Computed values

With SevenNet-l3i5 (machine-learned potential), we obtain for Nb1 Rh2 (P63/mmc) (remark: without LO-TO splitting) a highest phonon wavenumber at q = 0 (without LO–TO splitting) of 362 cm-1. Calculations on ZnPo (P63mc) with PET-MAD-S 1.6 (machine-learned potential) yield a volume of 31.7 Å³/atom. As measured, ZnPo (F-43m) has a volume of 31.39 Å³/atom (diffraction). Calculations on Li1 Rb1 Te2 Zn1 (I-4m2) (on the lattice of KLiZnTe2) with DD-RSH-CAM yield a calculated electronic band gap of 2.97 eV. Calculations on O2 V1 (Fm-3m) (on the lattice of WO2) with PBEsol yield a bulk elastic modulus of 157 GPa. Experimentally, unstrained O2 V1 (monoclinic M1, P21/c) has a bulk modulus of 194 GPa (single crystal, 300 K, single-crystal XRD equation of state).